MACE-MPA-0 (machine-learned potential) run on CoPdNi2 (No. 12) finished: K_0 = 192 GPa
MACE-MPA-0 (machine-learned potential) run on SnSi7GeC7 (No. 160) finished: K_0 = 156 GPa
PET-MAD-S 1.6+D3(BJ) (machine-learned potential) run on Si3C2Ge (C2) finished: K_0 = 154 GPa
MACE-MPA-0 (machine-learned potential) run on CaMg5W2O12 (No. 2) finished: K_0 = 130 GPa
PBEsol run on BeFeCoSi (No. 216) finished: K_0 = 250 GPa
MACE-MPA-0 (machine-learned potential) run on Be24HfMn (No. 12) finished: K_0 = 127 GPa
SevenNet-0 (machine-learned potential) run on ordered Sn0.375Si0.625 (No. 6) finished: K_0 = 56 GPa
MACE-MPA-0 (machine-learned potential) run on In2PO5 (P-1) finished: K_0 = 87 GPa
MACE-MPA-0 (machine-learned potential) run on ThHf3Pd12 (No. 164) finished: K_0 = 177 GPa
PBE+D3 run on CuAu-ordered GaAs0.5P0.5 (No. 115) finished: K_0 = 70 GPa
PBEsol run on MgZrRuGa (F-43m) finished: K_0 = 132 GPa
MACE-MPA-0 (machine-learned potential) run on ordered Sn0.5Si0.5O2 (No. 5) finished: K_0 = 21 GPa
PET-OMAD-S+D3(BJ) (machine-learned potential) run on CsK3Se2S4 (Cm) finished: K_0 = 24 GPa
SevenNet-l3i5+D3(BJ) (machine-learned potential) run on Ta6NbSbN8O8 (P1) finished: K_0 = 205 GPa
PBEsol run on SnPbGe2Se4 (No. 123) finished: K_0 = 59 GPa
PW91 run on cubic perovskite CsCaF3 (Pm-3m) finished: K_0 = 51 GPa [expt.: bulk modulus = 50.9 GPa (from measured elastic constants)]
MACE-MPA-0 (machine-learned potential) run on ordered Na5InSe1.5S2.5 (No. 1) finished: K_0 = 23 GPa
PBEsol run on ordered InP0.25Sb0.25As0.5 (No. 25) finished: K_0 = 54 GPa
PBE run on zircon-type HfSiO4 finished: K_0 = 218 GPa
MACE-MPA-0 (machine-learned potential) run on LaYScTl9 (No. 156) finished: K_0 = 45 GPa
MACE-MPA-0+D3(BJ) (machine-learned potential) run on YGa2AlN4 (No. 35) finished: K_0 = 149 GPa
PBE+U run on TiSiN2O (P21) finished: K_0 = 86 GPa
PET-OMAD-S (machine-learned potential) run on Hg2Zn8SeS5Te4 (R3m) finished: K_0 = 57 GPa
PBE run on CdTe finished: K_0 = 39 GPa [expt.: bulk modulus = 42 GPa (cubic ZnS type, mean cation polyhedral modulus, equals crystal's by symmetry)]